DFT-r2SCAN run on CuAl2-type Ta2Ni (I4/mcm) finished: density = 15.07 g/cm³, mean distance to the nearest neighbour = 2.556 Å, lattice constant a = 6.189 Å, lattice constant c = 4.841 Å, mean distance from Ta to its 15 nearest neighbours = 2.982 Å; vs measured: a = 6.197, c = 4.86 Å (diffraction)
r2SCAN+D3(BJ) run on Nb1 Ta3 Te8 (R-3m) finished: density = 8.374 g/cm³, mean distance to the nearest neighbour = 2.789 Å, lattice constant a = 7.354 Å, lattice constant c = 21.04 Å, mean distance from the Te site to its 3 nearest neighbours = 2.790 Å